Computed values

[r2SCAN+D3(BJ)-ATM] intermetallic La2HfSn2 (space group Immm, orthorhombic): mean density of states in a window of roughly ±0.2 eV centred on EF = 0.723 states/eV per atom
[LDA] HfSn3O8 (space group Cmmm): calculated band-gap energy = 1.79 eV
[SevenNet-0 (machine-learned potential)] intermetallic ScPtAuCu (space group Pmmm, orthorhombic), (001) plane strained biaxially by +1.5%: total energy per atom referenced to zero strain = 3.560 meV per atom, mean in-plane normal stress in the tension-positive convention = 2.355 GPa
[optB88-vdW] fluorite-type PtSn2: mean atomic volume = 23.5 Å^3/atom; vs observed: volume = 22.25 Å³/atom (diffraction)
[r2SCAN] chromium nickel arsenide (CrNi6As) (space group P4/mmm, tetragonal): maximum local spin moment = 2.923 μB
[r2SCAN] HgMg2Zn2SeTe4 (space group Cm): minimum first-shell distance around Mg = 2.557 Å, longest center-to-vertex distance in the Mg coordination polyhedron = 2.789 Å
[PET-MAD-S 1.6 (machine-learned potential)] CsCl-type InLa: mean atomic volume = 30.5 Å^3/atom
[LDA] barium lanthanum titanium nitride (BaLaTi2N5) (space group P4/mmm, tetragonal): mean density of states in a window of roughly ±0.2 eV centred on EF = 0.617 states/eV per atom
[PBEsol] cobalt palladium boride (CoPdB2) (space group Pmc21, orthorhombic), in the unit cell of CoNiB2: mean nearest-neighbour distance = 1.885 Å, mean bond length between the Pd site and its 7 nearest neighbours = 2.141 Å
[PBEsol] intermetallic Nb2NiPt (space group P2/m, monoclinic): mean atomic volume = 14.9 Å^3/atom
[r2SCAN] lanthanum silver silicide (La2AgSi) (space group Fm-3m, cubic): heat of formation = -0.47 eV atom⁻¹
[HSE06] scandium gallium aluminum nitride (Sc3Ga2Al2N7) (space group R3m, rhombohedral), -1.2% axial strain in the [11-20] direction: calculated min. direct gap = 2.370 eV, direction-averaged hole mass mh (harmonic mean) = 0.612 m₀, total energy per atom referenced to zero strain = 1.837 meV per atom, σ_uniaxial (tensile > 0) = -5.032 GPa
[HSE06] intermetallic MgSc2Fe (space group P4/mmm, tetragonal): K0 = 73 GPa
[TM] lanthanum titanium nickel germanide (LaTiNi2Ge2) (space group P-3m1, trigonal), (0001) plane strained biaxially by +3%: mean density of states in a window of roughly ±0.2 eV centred on EF = 0.719 states/eV per atom
[r2SCAN] cesium lutetium zinc fluoride (CsLuZnF6) (space group P312, trigonal): conduction-band effective mass = 0.56 m₀
[PBEsol] intermetallic Hf2OsAl3 (space group P63/mmc, hexagonal) (remark: without LO-TO splitting): top zone-centre optical mode = 512 cm-1
[PBEsol] elpasolite Cs2NaYBr6 (space group Fm-3m, cubic), (001) plane strained biaxially by +0.8%: calculated min. direct gap = 4.163 eV
[PBEsol] strontium lanthanum tin oxide (Sr2LaSnO) (space group P4/mmm, tetragonal): mean atomic volume = 25.7 Å^3/atom
[v2-sregTM] ZrTe (space group P-6m2), +3% uniaxial strain along [1-100] (remark: doubtful: the average over energy may be far from the value at the Fermi level itself, and can even change the other way): mean density of states in a window of roughly ±0.2 eV centred on EF = 0.159 states/eV per atom
[r2SCAN+rVV10] molybdenum vanadium rhenium telluride (Mo2VReTe8) (space group Imm2, orthorhombic), +2% equibiaxial strain in (010), other strain components zero (remark: doubtful: the gap is so narrow that the bands may be inverted): direction-averaged hole mass mh (harmonic mean) = 1.425 m₀
[AM05] Fe4Cd3Ge (space group P4/mmm) (remark: doubtful: it includes the strain energy of another functional's geometry): heat of formation = 0.27 eV atom⁻¹
[LDA] L12 FePt3 (space group Pm-3m), -0.8% biaxial strain in the (001) plane (remark: not the ground state): mean density of states in a window of roughly ±0.2 eV centred on EF = 1.285 states/eV per atom, mean Fermi speed = 3.022 10⁵ m/s, spin polarisation in the vicinity of the Fermi level = -41.44 %, maximum local spin moment = 2.969 μB, magnetocrystalline anisotropy energy (MAE, easy axis positive) = 0.099 meV per atom, magnetocrystalline anisotropy energy density (positive for an easy axis) = 1.141 MJ/m³; vs observed: FePt3 (chemically disordered, Fm-3m): magnetic anisotropy constant = 0.006 MJ/m³ (film, uniaxial Ku, disordered by ion irradiation); unstrained FePt3 (Pm-3m): ordered moment = 3.3 μB (for Fe, neutron diffraction)
[PBEsol] magnesium gold phosphide (MgAu5P) (space group P4/mmm, tetragonal): mean atomic volume = 17.3 Å^3/atom
[r2SCAN] InPbSb (space group P63mc), on the lattice of InSnSb: mean density of states in a window of roughly ±0.2 eV centred on EF = 0.367 states/eV per atom